Computed values

Crystal & Space group & Case & Theory & Remark & Result & measured \\
\hline
KTaO3 (KTO) & C2/c & Ba_K defect, 1 of 8 replaced & SCAN+rVV10 & doubtful: it includes the strain energy of another functional's geometry & substitution energy -1.25 eV & - \\
double perovskite Ba2CdWO6 & - & Li_Cd defect, 1 of 4 replaced & r2SCAN+D3(BJ) & doubtful & net spin moment of the cell 1 μB & - \\
Mo2SSe2Te & - & neutral Se vacancy (site 1 of 2) in a sheet, 36-atom cell & mBEEF & doubtful & electron affinity 4.08 eV & - \\
Co4 Fe1 Ni7 & P-1 & (001) slab, t_film = 6.0 Å & r2SCAN+rVV10 & - & work function 5.07 eV & - \\
Ba5Nb4O15 & P-3m1 & Ni substituting for Nb (3-fold site), 1 in 4 & WC & - & net spin moment of the cell 1 μB; largest spin moment on one atom 0.312 μB & - \\
N5 Ti1 Zr4 & I4/m & (110) slab, t_film = 20.1 Å & DFT-r2SCAN & - & work function 2.25 eV & - \\
Ga1 Mg1 Pd2 & P63/mmc & Ge_Ga defect, 1 of 8 replaced & optPBE-vdW & doubtful: it includes the strain energy of another functional's geometry & substitution energy 0.33 eV & - \\
B6 C1 & R-3m & As_C defect, 1 of 8 replaced & DFT-HSE06 & - & density of states within about 0.4 eV of the Fermi level 0.114 states/eV per atom & - \\
Br1 Cs2 N3 & P4/mbm & (100) slab, t_film = 12.5 Å & MACE-MPA-0 (machine-learned potential) & - & surface energy 0.17 J/m2 & - \\
Al1 As1 Ga3 N3 & Cm & Zn_Al defect (site 1 of 2), 1 of 4 replaced & DFT-HSE06 & doubtful: it includes the strain energy of another functional's geometry & substitution energy 1.78 eV & - \\
beta-silicon nitride & - & - & DFT-PBEsol & - & volume 10.5 Å³/atom & volume 10.39 Å³/atom (200 K, diffraction) \\
Ti4N2AsSb & P-6m2 & Si substituting for As, 1 in 4 & DFT-r2SCAN & - & lattice constant a 3.209 Å; lattice constant c 12.26 Å; mean distance from the doped site to its 6 nearest neighbours 2.615 Å; change in volume per atom -0.252 % & - \\
Al2 Au1 Ba1 Ge1 & I4mm & - & DFT-r2SCAN & - & lattice constant a 4.443 Å; lattice constant c 11.38 Å & - \\
O8 Pb2 Ti3 & C2/m & - & DFT-HSE06 & - & computed band gap 3.15 eV & - \\
Zn2SiO4 & I-42d & Be substituting for Si, 1 in 6 & DFT-PBEsol & - & substitution energy 5.66 eV & - \\
Hf3Zr3VBi2 & P31m & Ti substituting for Zr, 1 in 9 & r2SCAN+SOC & doubtful: it includes the strain energy of another functional's geometry & substitution energy 0.58 eV & - \\
Pb1 Te2 Zn1 & P3m1 & - & DFT-r2SCAN & doubtful: it includes the strain energy of another functional's geometry & energy of formation -0.35 eV/atom & - \\
B2 Fe5 Hf1 & Immm & - & DFT-PBEsol & - & density of states within about 0.4 eV of the Fermi level 0.702 states/eV per atom; spin polarisation near the Fermi level -22.76 %; largest spin moment on one atom 1.862 μB & - \\
Cu4 Mn1 Te4 & I-42m & - & TM & doubtful: it includes the strain energy of another functional's geometry & energy of formation -0.01 eV/atom & - \\
Ni1 O2 Te1 & P1 & Au_Ni defect (4-fold site), 1 of 8 replaced & CAM-B3LYP & - & computed widest gap near the Fermi level 3.256 eV; computed gap between filled and empty levels 3.256 eV; net spin moment of the cell 1 μB; largest spin moment on one atom 1.637 μB & - \\
Br4 Mo1 O1 & I4 & neutral V_O defect, 30-atom host supercell & r2SCAN+rVV10 & - & mean outward shift of the defect site's first shell of neighbours 0.641 Å; largest shift of a host atom 0.641 Å & - \\
Cd3Zn2S3Se2 & Imm2 & (100) surface, 8.1 Å film & HISS & - & computed band gap 2.89 eV & - \\
Hf2 S5 Ta1 Te1 & P3m1 & P_S defect (site 4 of 5), 1 of 20 replaced & HSE06+D3(BJ) & - & density of states within about 0.4 eV of the Fermi level 0.269 states/eV per atom & - \\
Cu1 Mg1 Ni1 Sc1 & F-43m & (110) slab, t_film = 4.4 Å & DFT-HSE06 & - & computed band gap 0.00 eV & - \\
Hf1 N2 Ti2 & Immm & (100) slab, t_film = 4.6 Å & DFT-PBEsol & - & density of states within about 0.2 eV of the Fermi level 0.716 states/eV per atom & - \\
Ag1 Al1 & Pmmn & - & DFT-PBEsol & - & volume 16.1 Å³/atom & Ag1 Al1 (R-3m): volume 17.18 Å³/atom (diffraction) \\
Hf2 Nb1 S8 Zr1 & Pm & - & r2SCAN+D3(BJ) & - & density of states within about 0.4 eV of the Fermi level 0.308 states/eV per atom & - \\
Zr4NbCN4 & R-3m & neutral B interstitial, 30-atom cell & DFT-HSE06 & - & density of states within about 0.4 eV of the Fermi level 0.251 states/eV per atom & - \\
Ag2 Cd1 P2 S6 & C2/c & ultrathin sheet, layer count 1 & HLE17 & - & ionization energy 7.65 eV & - \\
Fe1 Ga1 Pt3 & C2/c & (100) slab, t_film = 6.5 Å & r2SCAN+rVV10 & - & work function 5.03 eV & - \\
As1 Ga2 Sb1 & P21 & (100) slab, t_film = 11.4 Å & DFT-r2SCAN & - & mean distance to the nearest neighbour 2.567 Å; distance between the film's outermost nuclei 11.48 Å; shortest distance between two atoms 2.445 Å & - \\
Hf1 K2 O6 Te1 & Fm-3m & Nb_Hf defect, 1 of 4 replaced & DFT-HSE06 & - & computed widest gap near the Fermi level 3.040 eV; computed gap between filled and empty levels 0.000 eV & - \\